{"compound": "orthorhombic MnCa3C", "space_group": "No. 47", "method": "r²SCAN", "total magnetic moment per atom [μ_B/atom]": 0.00}
{"compound": "orthorhombic Ir5BaB3", "space_group": "No. 69", "method": "r²SCAN", "volume per atom [Å3/atom]": 15.5}
{"compound": "orthorhombic AlKSiSe4", "space_group": "No. 23", "method": "diffusion Monte Carlo on cohesion (with LDA's fixed nodes, against r2SCAN+rVV10)", "cohesive energy correction ΔE_coh from diffusion quantum Monte Carlo [eV per atom]": -0.04}
{"compound": "Ge", "space_group": "P43212", "method": "r2SCAN, harmonic", "lowest zone-centre optical mode frequency calculated with r2SCAN (negative if imaginary) [cm⁻¹]": 60, "highest zone-centre mode frequency from r²SCAN, neglecting LO–TO splitting [cm⁻¹]": 285, "lowest phonon frequency at cell-doubling wave vectors from r2SCAN (negative values denote imaginary modes) [cm⁻¹]": 56, "softest unstable phonon frequency calculated with the r2SCAN functional (negative, or 0 if there is none) [cm⁻¹]": 0, "maximum phonon frequency (r2SCAN) [cm⁻¹]": 285, "r2SCAN phonon frequency averaged over all modes [cm⁻¹]": 175, "experiment": "Ge (Fd-3m): highest zone-centre phonon = 301 cm⁻¹ (Raman spectroscopy)"}